Simulation summary

When M-type lutetium tantalate is calculated with DFT-PBE (remark: doubtful), the cell volume per atom is 12.2 A^3/atom. In the lab, LuTaO4 (P2/c) shows a volume of 11.92 Å³/atom (diffraction). We ran DFT-PBE on tetragonal GaAlCu2S4 (I-4, #82) (-2% biaxial strain in the (001) plane) and found that its strain perpendicular to the (001) plane is 2.309 %. We ran WC on monoclinic MoSi3C4 (Cm, #8) (remark: doubtful: the average over energy may be far from the value at the Fermi level itself, and can even change the other way) and found that its electronic density of states near the Fermi level (within about 0.4 eV) is 0.235 states/eV per atom. When Fe4Pd2PtNi (C2/m) is calculated with DFT-PBE, the density ρ is 10.80 g/cm3, the mean NN distance is 2.619 angstrom, the lattice constant a is 9.196 angstrom, the cell parameter along the b axis is 5.316 angstrom, the length of lattice vector c is 4.597 angstrom and the conventional unit-cell parameter β is 109.2 °. We ran DFT-r2SCAN on orthorhombic TiZr2HfN4 (Pmm2, #25) (-1% biaxial strain in the (001) plane) and found that its cell volume per atom is 11.2 A^3/atom. We ran DFT (LDA) on a sheet of Al6Te3SeS2 (remark: doubtful) and found that its E_vac − E_CBM is 4.12 eV. When spinel ZnGa2O4 (Fd-3m) is calculated with DFT-PBEsol, the directionally averaged hole effective mass (harmonic mean) is 1.443 m_0. When tetragonal Nb2SrBaO6 (P4/mmm, #123) is calculated with SevenNet-0 (machine-learned potential) (remark: without LO-TO splitting), the highest phonon wavenumber at q = 0 (without LO–TO splitting) is 583 cm⁻¹. We ran DFT-HSE06 on inverse trirutile Cr2TeO6 (+1.5% biaxial strain in the (001) plane) (remark: not the ground state) and found that its largest local magnetic moment (spin contribution) is 2.897 μB. Experiment gives unstrained Cr2TeO6 (P42/mnm) an ordered moment of 2.45 μB (powder, for Cr, 4.2 K, neutron diffraction). When monoclinic Ti8Si5Ge3 (P2/m, #10) (+3% uniaxial strain along [001]) is calculated with DFT-r2SCAN, the electronic density of states near the Fermi level (within about 0.4 eV) is 0.505 states/eV per atom. When cubic BiPtRhLi (F-43m, #216) is calculated with MACE-MPA-0 (machine-learned potential), the cell volume per atom is 17.0 A^3/atom. We ran DFT (LDA) on tetragonal Fe2SeTe (P4mm, #99) (-2.4% biaxial strain in the (001) plane) and found that its electronic density of states near the Fermi level (within about 0.2 eV) is 0.840 states/eV per atom, its avg. Fermi velocity vF is 2.503 10⁵ m/s, its spin polarization near the Fermi level is -16.16 %, its largest local magnetic moment (spin contribution) is 1.689 μB, its E_strained − E_unstrained is 12.24 meV atom⁻¹ and its average in-plane normal stress (+ tensile, − compressive) is -4.768 GPa.